DFT results

PBE run on ZrSiO4 (P-4m2, no. 115) finished: atomic volume = 10.5 A^3/atom [experiment: ZrSiO4 (I41/amd): volume = 10.91 Å³/atom (diffraction)]
r²SCAN+D3(BJ) run on TiSnTe4 (P2/m, no. 10), at 4 GPa finished: atomic volume = 27.3 A^3/atom
PET-MAD-S 1.6 (machine-learned potential) run on MoSiC2 (P3m1, no. 156), +3% biaxial strain in the (11-20) plane finished: atomic volume = 12.0 A^3/atom
optB88-vdW run on ordered HgSe0.8Te0.2 (I-4m2, no. 119), +1% uniaxial strain along [100] finished: atomic volume = 32.5 A^3/atom
PBEsol+D3(BJ) run on ordered Zn0.5Hg0.5S (P-4m2, no. 115) finished: atomic volume = 21.6 A^3/atom
PBE run on HfTaSi (Amm2, no. 38), -1.5% uniaxial strain along [010] finished: atomic volume = 17.5 A^3/atom
PET-OMat-S (machine-learned potential) run on YScTaNbO8 (P2, no. 3), -2.4% uniaxial strain along [001] finished: atomic volume = 12.5 A^3/atom
r²SCAN+D4 run on ordered Ga1.5Al0.5O3 (R3, no. 146), +1.6% biaxial strain in the (0001) plane finished: atomic volume = 9.5 A^3/atom
rigid-ion Morse (force field) run on ordered Mg0.5Zn0.5O (R3m, no. 160), -0.8% biaxial strain in the (0001) plane finished: atomic volume = 11.8 A^3/atom
PET-OMat-S+D3(BJ) (machine-learned potential) run on ordered Ga0.5Al0.5N (P3m1, no. 156) finished: atomic volume = 11.0 A^3/atom
PBE run on Li2SnF6 (P-31m) finished: atomic volume = 11.3 A^3/atom
PET-MAD-S 1.6 (machine-learned potential) run on BaSrTi2O6 (P4/mmm, no. 123) finished: atomic volume = 12.3 A^3/atom